Computed values

SnF₂ [P4₁2₁2] by PBE => V/N 20.0 Å^3/atom; vs measured: SnF2 (P212121): volume 18.11 Å³/atom (diffraction)
La₂CoIn₈ [P4/mmm], Pb on the In site (site 3 of 3), 6.25% Pb by PBEsol => electronic density of states near the Fermi level (within about 0.4 eV) 0.489 states/eV per atom
ZnTe [F-43m], (110) surface, 4.4 Å film by PBE => conduction band minimum below the vacuum level 3.07 eV; vs measured: ZnTe (F-43m): electron affinity 3.5 eV (approximate value)
Mg₂CdZn₃O₆ [P3m1], F on the O site (site 5 of 6), 1 in 18 by SevenNet-0 (machine-learned potential) => energy of substitution -0.88 eV